Crystal	Symmetry	Case	Functional	Remark	Result	expt.
aqueous oxidation of the Si-Si bond of Si(SiH3)(NH2)(OH)-SiH3 (a cluster model of silicon with nitrogen) by H2O2	-	with 3 extra water molecules treated explicitly, 1 mol L⁻¹ etchant, oxidation via a multistep mechanism	PBE0-D3(BJ)/SMD//B3LYP-D4	this method missed its lab check	Gibbs energy barrier at 25 °C (largest rise from the reactants or any minimum reached first) 55.6 kJ/mol; log10 of the Eyring rate per bond in s⁻¹ (25 °C, 1 mol/L of etchant) 3.0	-
La2O3 (0001) (hexagonal, hydroxylated, 10.0 OH/nm²)	-	reaction O-H* + Ta(NtBu)(NEt2)3 → O-Ta(NtBu)(NEt2)2* + HNEt2 (first ligand exchange), cell cross-section 1.20 nm² parallel to the surface	r²SCAN+rVV10	not checked against measurements	adsorption energy before reaction (negative if bound) -1.60 eV; reaction energy (from the separated reactants to the separated products) -2.00 eV; reaction energy (from the separated reactants to the separated products, at the best site found) -2.27 eV; reaction energy (from the separated reactants to the adsorbed products, before desorption) -1.45 eV	-
Si-doped tetragonal Hf0.5Zr0.5O2 (P42/nmc) with 6.25% of the cation sites substituted	-	Hf15Zr15Si2O64 SQS supercell, one configuration, matched to the polar phase's (111) plane at +3% biaxial strain, own lowest-energy orientation	r²SCAN+rVV10	not checked against measurements; the tetragonal cell is distorted, and is tetragonal only on average	calculated band gap (counting any defect levels) 4.58 eV	-
*SiH2Br2 → *SiH2Br + *Br on t-WSi2(112) (tetragonal phase, Si-terminated)	-	-	RPBE//rev-vdW-DF2	not checked against measurements	reaction energy (each species adsorbed separately) -1.35 eV	-
clean (110) surface of RuAl	-	C atom (bonded to O and Co) of intact adsorbed Co(CO)3(NO), coverage 1.00 × 10¹⁴ cm⁻²	PBEsol ΔSCF on r²SCAN+rVV10 geometries	its lab check passed, but had no case like this; at best metastable, as a reacted form is lower	core-level C 1s binding energy (from the Fermi level, calibrated to one measured line) 285.89 eV	-
β-Si3N4(0001) with 6.0 NH2/nm² and 6.0 NH/nm²	-	band of the C-H stretch of CH3 bonded to N (mixed with the symmetric C-H stretch of CH2 bonded to C and N; the 4th highest in wavenumber of 4 such; 2 modes per cell) at the reacting site after the step N-H* + Hf(NEtMe)4 → N-Hf(NEtMe)3* + HNEtMe, cell covering 1.5 square nanometres	rev-vdW-DF2	not checked against measurements; the product may have lower forms	infrared intensity (per cell, field normal to the surface) 2.5 km/mol	-
the reaction RhO(acac)* → Rh(acac)* + O* on Rh(211)	-	acac: acetylacetonate	harmonic transition-state theory on rev-vdW-DF2	this method missed its lab check on barriers	log10 of the forward rate constant in s⁻¹ (200 °C) 7.8; log10 of the forward rate constant in s⁻¹ (300 °C) 8.7; log10 of the forward rate constant in s⁻¹ (400 °C) 9.3; log10 of the backward rate constant in s⁻¹ (300 °C, per site at unit coverages) 8.8	-
reaction Ti(SH)3(g) + e⁻ → Ti(SH)2(g) + SH⁺(g) + 2e⁻	-	-	r²SCAN-D4//ωB97X-D3(BJ)	not checked against measurements	thermochemical threshold energy at 0 K 13.88 eV	-
aluminium	Fm-3m	cleavage fracture on (210) planes, cleaved between atomic layers spaced 0.89 Å apart	r²SCAN	-	traction (at a rigid opening of 0.15 Å) 7.56 GPa; traction (at a rigid opening of 0.3 Å) 11.9 GPa; traction (at a rigid opening of 0.45 Å) 14.0 GPa; traction (at a rigid opening of 0.6 Å) 14.6 GPa; traction (at a rigid opening of 0.8 Å) 13.7 GPa; traction (at a rigid opening of 1.05 Å) 11.2 GPa	-
SiCl3CH3 adsorbate on Si-terminated RhSi(011) with the MnP structure (lattice axes b < a < c)	-	-	optB88-vdW//rev-vdW-DF2	the same calculation in rev-vdW-DF2 missed its lab check	adsorption energy (negative if bound) -0.59 eV; formation energy (against CH4(g), SiH4(g), HCl(g) and H2(g)) -3.05 eV	-
Si(100)-p(2×2) (clean, buckled dimers)	-	surface Si atom (bonded to 3 Si, and to S of the adsorbate; 0.5 Å below the adsorbate-free surface's top heavy atom; one of 2 alike) beside adsorbed atomic S, coverage 0.85 × 10¹⁴ cm⁻²	r²SCAN on r²SCAN+rVV10 geometries	-	Bader charge of Si (ground state) 0.35 e; Bader charge of Si (with the core hole, counting its charge) -0.80 e; range of the initial-state Si 2p3/2 shifts over the like atoms (highest less lowest) 0.22 eV	-
gaseous OsO	-	name: osmium monoxide	binary-encounter-Bethe (BEB) theory on Hartree-Fock orbitals with an ωB97M-V threshold	not checked against measurements; its ionization threshold is unsure; Hartree-Fock's electronic state may differ from DFT's; a ground state's spin is unsure; spin-contaminated; lacks the spin-orbit correction	peak total electron-impact ionization cross section 6.91 Å²; electron energy at the peak of the ionization cross section 76 eV	-
the gas-phase dissociative electron attachment e⁻ + H2CN → CH2⁻ + N	-	parent molecule: methaniminyl radical	CCSD(T)//ωB97X-D3(BJ)	not checked against measurements	thermochemical threshold energy at 0 K 5.66 eV	-
wurtzite aluminium nitride	P63mc	(H_i–Ti_Al) defect complex, lowest formation energy configuration for each q	HSE06	not checked against measurements	relaxation volume (charge -1, Fermi level at the valence band top) 8.5 Å³; relaxation volume (charge -1, Fermi level at the conduction band bottom) 1.5 Å³; slope of the formation energy with tensile biaxial strain in the (001) plane (charge -1, Fermi level at the valence band top) -268 meV/%; slope of the formation energy with tensile strain under uniaxial stress along [100] (charge -1, Fermi level at the valence band top) -95 meV/%	-
gas-phase ligand exchange Mo(CH2CHCH2)Cp(CO)2 + AlCl3 → Mo(CH2CHCH2)Cl(CO)2 + AlCpCl2	-	-	ωB97X-D3(BJ)	-	transition-state entropy at 298 K and 1 bar (relative to the separated reactants, singlet path, step 1 of 2) -185.7 J/(mol K); zero-point contribution to the transition-state enthalpy (relative to the separated reactants, singlet path, step 1 of 2) 0.9 kJ/mol	-
PtAl intermetallic	P213	isolated [110] nanowire with a diameter of 0.61 nm, made, 14 atoms per unit cell, composition Al7Pt7, T = 300 K, transport along the wire axis	PBEsol + non-self-consistent spin-orbit coupling on rescaled r²SCAN geometries	not checked against measurements; partly reconstructed from the ideal cut	ballistic conductance 2.04 G₀; ballistic conductance per cross-sectional area 0.540 ×10¹⁵ S/m²; ratio to the bulk's ballistic conductance per area 2.71; ratio to the bulk's conductivity (at the same constant relaxation time) 2.69	-
gas-phase reaction BH2(NEt2) → BH(NEt2) + H	-	-	a collision-limit estimate on PBE0-D3(BJ)	not checked against measurements	log10 of an upper bound on the high-pressure rate constant in s⁻¹ (200 °C) -29.8; log10 of an upper bound on the high-pressure rate constant in s⁻¹ (300 °C) -21.6; log10 of an upper bound on the high-pressure rate constant in s⁻¹ (400 °C) -15.8	-
the reaction CH3C(O)O* → CH2C(O)O* + H* on Mo(321)	-	-	rev-vdW-DF2	-	C-H distance in the transition state (breaking bond) 1.41 Å; magnitude of the transition state's imaginary frequency (rigid slab) 939 cm-1; net Bader charge on the adsorbate in the transition state -1.37 e; zero-point correction to the forward barrier -0.18 eV	-
the gas-phase dissociative ionization e⁻ + CF2ClBr → CFClBr⁺ + F + 2 e⁻	-	-	r²SCAN-D4//ωB97X-D3(BJ)	-	thermochemical threshold energy at 0 K 12.85 eV	-
ionizing collision of an electron with a free CH2SiH3 molecule producing SiH3CH + H⁺ + 2e	-	parent molecule: silylmethyl radical	PBE0-D3(BJ)//ωB97X-D3(BJ)	not checked against measurements	thermochemical threshold energy at 0 K 17.96 eV	-
NiAl	Pm-3m	(210) surface, unreconstructed, vicinal to (110), lowest-energy edge termination in PBEsol at midway chemical potentials, whose least coordinated atom is Al with 8 neighbours, with 0.5 more Al atoms per period than the crystal and its terraces would have	PBEsol	not checked against measurements	work function 4.37 eV	NiAl (CsCl structure (B2), Pm-3m): work function 4.81 eV ((110) face, photoemission low-energy cutoff)
gas-phase dissociative ionization e⁻ + VCl3(OEt) → VCl2(OEt)⁺ + Cl + 2 e⁻	-	-	PBE0-D3(BJ)//ωB97X-D3(BJ)	not checked against measurements	thermochemical threshold energy at 0 K 11.50 eV	-
elementary step Si2Cl6* → SiCl2SiCl3* + Cl* on the Si termination of CoSi2(111) at 2.7 nm⁻² Co precoverage	-	1.12 nm² of surface per periodic cell	RPBE//rev-vdW-DF2	DFT didn't follow the whole path; the saddle is mainly another motion than the bond's breaking; it binds differently on the clean surface	energy of the transition state less that on the clean surface, both relative to the gas -1.21 eV	-
amorphous In-Ga-Zn oxide (In:Ga:Zn = 10:1:1)	-	O atom (bonded to 4 In at 2.12 to 2.56 Å), defect-free, quenched sample 3	HSE06 on r²SCAN geometries	such values missed their lab check; a learned potential made the glass; the sign means little, as η is near 1	quadrupole coupling C_Q of ¹⁷O -3.67 MHz	-